When SrCaMn2Bi4 (P4mm) (+2.4% uniaxial strain along [100], other dimensions held) is calculated with DFT (PBE) (remark: not the ground state), the magnetization M is 1.00 μ_B/atom.
When alpha-cesium tin iodide (Pm-3m) (+2% [001] uniaxial strain) is calculated with r2SCAN meta-GGA, the σ (uniaxial, tension positive) is 0.726 GPa.
When ordered ZnSe₀.₂₅Te₀.₇₅ (I-42m) is calculated with r2SCAN meta-GGA, the V/N is 27.0 Å^3/atom.
When a two-dimensional crystal of ordered Hf₀.₅Zr₀.₅S₀.₇₅Se₁.₂₅ is calculated with MACE-MPA-0 (machine-learned potential), the enthalpy of formation is -1.43 eV/atom.
When Zn4Se3Te (Cm) (+3% uniaxial strain along [010], other dimensions held) is calculated with DFT (PBE), the energy difference ΔE with respect to the unstrained lattice is 5.847 meV/atom and the σ (uniaxial, tension positive) is 2.571 GPa.
We ran rigid-ion Morse (force field) on ordered Ge₀.₅Si₀.₅O₂ (P2₁/c) (-0.5% [010] uniaxial strain) and found that its V/N is 8.9 Å^3/atom.
We ran GW (G₀W₀@PBE) on β-cesium chloride ((001) plane strained biaxially by +2%) and found that its theoretical minimum direct band gap is 7.527 eV. As measured, unstrained CsCl (Pm-3m) has a band gap of 8.1 eV.
We ran PW91 on ordered Ba₀.₅Ca₀.₅F₂ (P4/mmm) and found that its theoretical bandgap energy is 6.30 eV.
When a two-dimensional crystal of ordered W₀.₅Mo₀.₅SSe (strained +0.8% along both in-plane axes) is calculated with DFT (PBE), the lowest zone-center optical phonon frequency (negative if imaginary) is 62.12 cm-1.
We ran DFT (PBE) on zinc oxide (remark: doubtful) and found that its static k value is 11.1. When ZnO (P63mc) is measured, the static permittivity is 9 (300 K, bulk material).
We ran PBE+D3(BJ) on WMo2VTe8 (Pm) (+2.4% biaxial strain in the (001) plane) and found that its largest Te–ligand distance in the first coordination shell is 2.853 Å and its (001) out-of-plane strain is -1.682 %.
We ran DFT (PBE) on ordered Hf₀.₂₅Ti₀.₇₅O₂ (Cm) and found that its theoretical minimum direct band gap is 2.905 eV.
When ordered HgSe₀.₂₅Te₀.₇₅ (R3m) is calculated with Stillinger-Weber (force field) (remark: without LO-TO splitting), the ω_max(Γ) is 202 cm-1.
When iron palladium (R-3m) ((10-10) plane strained biaxially by -2%) is calculated with PET-OMat-S (machine-learned potential), the V/N is 13.6 Å^3/atom.
When cubic SrSnO3 (Pm-3m) is calculated with DFT (PBEsol), the V/N is 13.4 Å^3/atom. Measurements on SrSnO3 (Pnma) find a volume of 13.07 Å³/atom (diffraction).
We ran r2SCAN meta-GGA on indium(I) iodide (Cmcm) (+1.6% [010] uniaxial strain) and found that its V/N is 38.3 Å^3/atom. Experimentally, unstrained InI (Cmcm) has a volume of 37.35 Å³/atom (diffraction).